First-principles data

At the mBJ level, ordered Zr0.5Hf0.5O2 [P4/mmm, #123] (at a pressure of 15 GPa) shows a computed direct band gap of 4.892 eV.

At the PET-OMat-S (machine-learned potential) level, Co1 Ge2 Mn2 Zn1 [P-6m2, #187] (remark: without LO-TO splitting) shows an ω_max(Γ) of 259 cm⁻¹.

Experiment gives unstrained Cu2 Ni1 Sn1 (Fm-3m) a volume of 13.26 Å³/atom (diffraction). At the PBE level, Cu2 Ni1 Sn1 [Cmcm, #63] ((001) plane strained biaxially by +0.5%) shows a volume of 14 Å3/atom.

At the rigid-ion Morse (force field) level, ordered Ba0.5Ca0.5TiO3 [P4/mmm, #123] ((110) plane strained biaxially by +3%) shows a volume of 13 Å3/atom.

At the GFN1-xTB (tight binding) level, ordered NbS0.5Se1.5 [P3m1, #156] shows a lowest optical-branch frequency at the BZ center (negative for an imaginary mode) of -37.85 cm⁻¹.

Measurements on CdSb (Pbca) find a band gap of 0.46 eV (298 K). According to PBE, CdSb [Pbca] (remark: doubtful: so small a gap may close between the k-points) has a computed band gap of 0.0 eV.

At the AM05 level, CdMnO2 [R-3m] (-2.4% biaxial strain in the (0001) plane) shows a total magnetic moment per atom of 1.2 μ_B/atom.

At the MACE-MPA-0 (machine-learned potential) level, ZrCu2Cd [Fm-3m] shows a Hill-averaged shear modulus G_H of 50.45 GPa, a polycrystalline Young's modulus (Hill) of 131.7 GPa, an elastic modulus C11 of 150.3 GPa, an elastic modulus C12 of 94.12 GPa, an elastic modulus C44 of 74.65 GPa and a Hill-averaged Poisson ratio of 0.305.

According to r2SCAN, Nb1 O7 Sr2 V1 [Cmc2_1, #36] has a total magnetic moment per atom of 0.0 μ_B/atom.

In experiments on AgNbO3 (Pbcm), the volume is 12.15 Å³/atom (292 K, diffraction). At the PET-OMat-S (machine-learned potential) level, AgNbO3 [Pm-3m] shows a volume of 13 Å3/atom.

According to PBE, La2FeScO6 [R-3] (+3% uniaxial strain along [0001]) (remark: doubtful: the cells may be in different spin or electronic states, so their differences needn't come from the stated change) has a total magnetic moment per atom of 0.2 μ_B/atom.

As measured, ThOs2 (Fd-3m) has a = 7.705 Å (MgCu2 type). According to PBEsol, cubic Laves phase ThOs2 has a lattice parameter along the a axis of 7.637 Å, a density of 18.26 g/cc and an average distance from each atom to its closest neighbor of 2.856 Å.

According to PBE, Fe1 Sm1 Sn1 [Pnma, #62] has a lattice parameter along the a axis of 7.569 Å, a b of 4.666 Å and a lattice constant c of 7.537 Å.

At the PBE+U level, Co2 Fe2 Mn1 O8 [C222_1, #20] shows a volume of 11 Å3/atom.

According to PBE+U, Co2 F8 Lu1 [I-42m, #121] has a lattice parameter along the a axis of 4.847 Å and a lattice constant c of 11.06 Å.

According to PBE, ordered Sn0.25Si0.25Ge0.5O2 [P-1, #2] has a computed direct band gap of 1.454 eV.